DFT results

With DFT (PBEsol), we obtain for AgAuSc2O4 (P-6m2) an average volume per atom of 13.5 Å^3/atom.

With EAM (force field), we obtain for hcp Re ((0001) in-plane biaxial strain of -0.75%) an average volume per atom of 14.6 Å^3/atom. In experiments on unstrained Re (P63/mmc), the volume is 14.71 Å³/atom (diffraction).

Calculations on S (P3₁21, no. 152) ((112̄0) in-plane biaxial strain of +0.8%) with PBE+D4 yield an average volume per atom of 23.0 Å^3/atom. Experiment gives unstrained S (Fddd) a volume of 25.32 Å³/atom (diffraction).

Calculations on a nanosheet of ordered Bi₂S₁.₅Te₁.₅ (strained +1.6% along both in-plane axes) with DFT (PBEsol) yield an electron band mass of 0.12 m₀.

With DFT (PBE), we obtain for ordered Hf₀.₂₅Zr₀.₇₅N (Cmmm, no. 65) ((010) in-plane biaxial strain of -0.8%) a near-Fermi-level density of states (DOS, window half-width ≈ 0.2 eV) of 0.336 states/eV per atom, a strain energy per atom of 3.122 meV per atom and a half-trace of the in-plane stress tensor (compression negative) of -5.179 GPa.

With r2SCAN+D3(BJ), we obtain for HgI (P6₃mc, no. 186) (remark: doubtful) a near-Fermi-level density of states (DOS, window half-width ≈ 0.2 eV) of 0.410 states/eV per atom and an average Fermi velocity of 3.391 10⁵ m/s.

Calculations on Pb2Ge2Se3Te (Pm) with rev-vdW-DF2 (remark: doubtful: the gap is so narrow that the bands may be inverted) yield an electron band mass of 0.31 m₀.

Calculations on Ca₂ZnO₃ (P6̄m2, no. 187) with r2SCAN meta-GGA yield an average volume per atom of 14.9 Å^3/atom.

With DFT (PBEsol), we obtain for Pb₆S₅Se (C2/m, no. 12) (under an applied pressure of 8 GPa) a calculated band gap of 0.00 eV.

With DFT (PBEsol), we obtain for ordered AlP₀.₅Sb₀.₅ (P3m1, no. 156) (-3% axial strain along [112̄0] at fixed cross-section) an average nearest-neighbour interatomic distance of 2.429 angstrom, a minimum distance from Sb to its nearest neighbors of 2.568 angstrom and a first-shell Sb bond distance (max.) of 2.645 angstrom.

With PET-OMat-S (machine-learned potential), we obtain for RuTaO₄ (Cmmm, no. 65) an average volume per atom of 11.5 Å^3/atom.

With PW91, we obtain for PdNi₂ (P3̄m1, no. 164) a magnetic moment per atom of 0.54 μ_B/atom.

Calculations on GeVN₂ (R3̄m, no. 166) with PET-OMat-S (machine-learned potential) yield an average volume per atom of 10.3 Å^3/atom.

With DFT (PBEsol), we obtain for Li₃Pb (Fm3̄m, no. 225) a softest optical mode frequency at q = 0 (negative if unstable) of 199.3 1/cm.

With DFT (PBEsol), we obtain for A-type Y₂O₃ (P3̄m1, no. 164) a volumetric mass density of 5.660 g/cc, an average nearest-neighbour interatomic distance of 2.257 angstrom, a unit cell dimension a of 3.637 angstrom, a unit-cell edge length c of 5.783 angstrom and a shortest interatomic distance involving Y of 2.185 angstrom. As measured, Y2O3 (bcc, Ia-3) has a density of 5.03 g/cm³.

Calculations on Bi₄PO₄I (C2/m, no. 12) with r2SCAN+rVV10 (remark: doubtful: it includes the strain energy of another functional's geometry) yield a ΔE_f of -0.97 eV per atom.